(001) rock-salt ClRb surface in Fm-3m, 9.8 Å thick film | PBE+D3 | ionisation energy 6.02 eV
2H-MoS2 in P63/mmc, neutral H interstitial, under +2.4% of biaxial strain in the (0001) plane, 24-atom cell, Mo-rich | PET-OMat-S (machine-learned potential) (remark: doubtful: it includes the strain energy of another functional's geometry) | defect formation energy 0.88 eV
GePb3S4, 2D sheet | SevenNet-l3i5 (machine-learned potential) | max. Γ phonon freq. (computed cell) 296.8 1/cm
(0001) quartz-type GeO2 surface, 11.4 Å thick film | HSE06@PBE | ionisation energy 9.73 eV
PdPtS2Te2 in Pm, Br-for-S substitution (next to 2 Pd and 1 Pt), on 1 of 8 sublattice sites | optB88-vdW | electronic DOS in a window of about ±0.4 eV centered on the Fermi energy 0.389 states/eV per atom
(11-20) MnSb2Si surface in P3m1, 6.0 Å thick film | PET-OMat-S (machine-learned potential) | surface energy σ 0.26 J m⁻²
ordered Cd0.5Zn0.5O in P3m1, neutral Zn monovacancy (site 1 of 2), supercell of 32 atoms | DFT (r2SCAN) | net spin magnetic moment per cell 2 μ_B | maximum site-projected spin moment 0.402 μ_B
As3In4N in P-43m | PET-MAD-S 1.6 (machine-learned potential) | atomic volume 24.6 Å^3/atom
BaPS3 in P21/c, Ge-for-P substitution, with 25% germanium | PBEsol0 (remark: doubtful) | net spin magnetic moment per cell 1 μ_B
theta-NTa in P-6m2, Zr-for-Ta substitution, on 1 of 18 sublattice sites | PET-OMAD-S (machine-learned potential) | ΔE_sub -0.62 eV
As2BaMoO8 in C2/m | PW91 | atomic volume 15.6 Å^3/atom
(11-20) AlGa2N3 surface in P3m1, 9.5 Å thick film | PBE0@PBE | calculated energy gap 3.85 eV [expt.: AlGa2N3 (alloy, P63mc): band gap = 4.09 eV (film, photoluminescence peak)]
Mg5O6Zn in C2/m, Cu-for-Mg substitution (site 2 of 3), with 20% copper | DFT (r2SCAN) | net spin magnetic moment per cell 1 μ_B | maximum site-projected spin moment 0.650 μ_B
ordered W0.8Mo0.2S2 in Cm, 2D sheet, 2 monolayers | PBE+D3(BJ) (remark: doubtful) | EA 3.99 eV
(100) ordered Sn0.5Ge0.5O2 surface in P-421m, 4.6 Å thick film | RPBE | EA 5.62 eV
ordered In0.2Al0.8Sb in Cm, neutral Al monovacancy (site 2 of 4), supercell of 30 atoms | DFT (PBE) (remark: doubtful) | net spin magnetic moment per cell 0.979 μ_B
fcc Ir in Fm-3m, Pt substituting for Ir, 1 in 27 | DFT (PBEsol) | unit-cell edge length a 3.836 Å | avg. dopant–NN distance (12 neighbors) 2.733 Å | relative change in volume per atom 0.253 %
(11-20) O2Ti surface in P6222, 9.5 Å thick film | DFT (PBEsol) | ionisation energy 7.26 eV [expt.: O2Ti (phase not stated): ionisation energy = 7.3 eV]
ordered Sb2Se1.5Te1.5, Bi-for-Se substitution (site 3 of 3) in a sheet, on 1 of 6 sublattice sites | SCAN | calculated energy gap between occupied and unoccupied states 0.000 eV
MnAl2Te4 in Fmm2, Cr substituting for Mn, 1 in 4 | PET-OMat-S (machine-learned potential) | ΔE_sub 0.71 eV
(110) rock-salt NZr surface in Fm-3m, 8.1 Å thick film | PET-MAD-S 1.6 (machine-learned potential) | surface energy σ 2.81 J m⁻²
AlAs6Ga5 in C222 | DFT (PBE) | me* 0.03 m0
CdMgO6Zn4 in R3 | MACE-MPA-0 (machine-learned potential) | atomic volume 13.0 Å^3/atom
PdCuSi2Ge2 in R3m | DFT (PBE) | atomic volume 16.9 Å^3/atom